crystal  symmetry  experimental value  functional  volume [Å³ per atom]
Lu7GaTa8O32  C2  -  r2SCANh  12.0
olivine-type Cd$_2$GeO$_4$  Pnma, orthorhombic  volume 13.54 Å³/atom (diffraction)  r2SCAN+rVV10  13.6
BeNi7Sn8(BO3)16  R-3  -  r2SCAN+U  9.3
Ga$_3$Au$_2$Pd  Pmc2$_1$, orthorhombic  -  DFT-r2SCAN  16.8
Al$_4$Co$_5$Mn  R$\bar{3}$m, rhombohedral  -  DFT-r2SCAN  11.4
Hf$_7$Sr$_2$O$_{16}$  R$\bar{3}$, rhombohedral  -  DFT-r2SCAN  12.5
Cu$_{31}$Ba$_{16}$TlO$_{32}$  C2/m, monoclinic  -  DFT-HSE06  16.9
Rh$_7$Mn$_6$CoLa$_2$O$_{24}$  R$\bar{3}$, rhombohedral  -  DFT-HSE06  10.3
VBO$_4$  I$\bar{4}$, tetragonal  -  r2SCAN+U  13.9
V$_4$NaO$_8$  Cm, monoclinic  -  DFT-r2SCAN  10.9
SiCCl3F3  C2/m  -  DFT-HSE06  29.3
LiPtSb2  P-3m1  -  r2SCAN+rVV10  21.1